DFT results

Formula & Space group & System & Method & Remark & Ionization energy [eV] & experiment \\
\hline
SrV2O6 & C2/m & (010) surface, 5.4 Å film & r²SCAN+D3(BJ) & - & 6.9 & - \\
Ba2 N3 P1(1 1 0) slab & No. 63 & 5.5 Å thin film & TASK & - & 2.0 & - \\
S2 Se1 Zn3(10-10) slab & No. 157 & 5.8 Å thin film & r²SCAN+SOC & - & 6.4 & - \\
O6 Ru2 Sr1(10-11) slab & No. 193 & 4.1 Å thin film & DFT-HSE06 & - & 6.2 & - \\
Ca3 N3 V1(0 0 1) slab & No. 63 & 5.0 Å thin film & r²SCAN+D3(BJ) & - & 3.0 & - \\
Ca1 O3 Sn1 & - & (110)-oriented film, thickness: approx. 12 Å, indexing: ordered cell, substitution: Sr for outermost Ca & PBEsol+D3(BJ) & doubtful: the cells may differ in a second way, such as a distortion that only some of them made, so their differences needn't come from the stated change & 5.0 & - \\
O1 Ra1(11-20) slab & No. 194 & 11.6 Å thin film & DFT-r2SCAN & - & 2.0 & - \\
Cd1 S1(1 0 0) slab & No. 136 & 10.6 Å thin film & DFT-HSE06 & - & 6.5 & Cd1 S1 (P63mc): ionisation energy = 7.21 eV \\
Al1 In1 Sr1 Te4(1 0 0) slab & No. 125 & 4.1 Å thin film & HSE12 & - & 6.1 & - \\
orthorhombic Sb2Se3 & No. 62 & two-dimensional structure, 2 monolayers & r²SCAN+D4 & - & 5.2 & Sb2Se3 (orthorhombic, Pbnm setting, Pnma): ionisation energy = 5.13 eV ((100) face, XPS valence band edge and secondary electron cut-off) \\
Cd2 Hg1 Mg1 Te4(11-20) slab & No. 156 & 11.5 Å thin film & DFT-r2SCAN & - & 5.5 & - \\
In4P3As & P3m1 & (11-20) surface, 6.3 Å film & DFT-HSE06 & - & 5.8 & - \\
Ag2 Cd1 S3 Si1 Te1(0 1 0) slab & No. 8 & 11.8 Å thin film & DFT-PBEsol & - & 5.7 & - \\
Br6 Mg2 V1 & No. 12 & two-dimensional structure, 1 monolayer & HSE06+D3(BJ) & - & 6.5 & - \\
Mg2 O3 Sr1(0 1 0) slab & No. 71 & 6.2 Å thin film & MVS & - & 4.2 & - \\
Pd1 Se4 Sn1 & - & two-dimensional structure & DFT-HSE06 & - & 6.2 & - \\
Bi1 Cu1 Se3 Sr1(0 1 0) slab & No. 11 & 4.1 Å thin film & HISS+SOC & - & 5.4 & - \\
B1 Se1 & - & Al dopant on a B site (AlB) in a sheet, 1-in-32 replacement & HSE03 & - & 6.0 & - \\
Cd2 S1 Se2 Zn1(11-20) slab & No. 156 & 8.3 Å thin film & DFT-r2SCAN & - & 6.1 & - \\
Cd1 K2 Si1 Te4 & - & (100)-oriented film, thickness: approx. 13 Å, indexing: ordered cell & DFT-PBEsol & - & 5.3 & - \\
YSc2N3 & P21/m & (100) surface, 11.3 Å film & HISS & - & 3.5 & - \\
ZrW2O8 & P-3m1 & sheet, 1 layer & DFT (LDA) & - & 9.1 & - \\
Ag2 Ba1 Se2 Si1 Te2(1 1 0) slab & No. 42 & 14.5 Å thin film & HISS & - & 5.8 & - \\
Ca1 O5 Sr4(0 0 1) slab & No. 87 & 7.6 Å thin film & DFT (LDA) & - & 4.0 & - \\
ZnO & Pbca & (010) surface, 9.6 Å film & HSEsol & - & 6.9 & ZnO (P63mc): ionisation energy = 7.82 eV (photothreshold) \\
K4BeP2 & R-3m & (11-20) surface, 8.3 Å film & DFT-PBEsol & - & 2.7 & - \\
La1 O6 Os1 Ra2(1 1 0) slab & No. 225 & 9.1 Å thin film & DFT-HSE06 & not the ground state & 3.8 & - \\
Cd2SSe & P3m1 & (11-20) surface, 6.3 Å film & DFT (LDA) & - & 6.1 & - \\
As2 Ba1 Mn1 O8(1 0 0) slab & No. 12 & 8.1 Å thin film & PBEsol+U & not the ground state & 6.3 & - \\
I1 Li1 O3(10-10) slab & No. 173 & 18.7 Å thin film & DFT-PBEsol & - & 6.5 & - \\
Rh2O3(II)-type In2O3(0 1 0) slab & - & 11.1 Å thin film & DFT-PBEsol & - & 6.5 & In2O3 (Ia-3): ionisation energy = 8.15 eV \\
Mg2CdZn2Se5 & I-4m2 & (100) surface, 4.1 Å film & PBEsol+D3 & - & 5.8 & - \\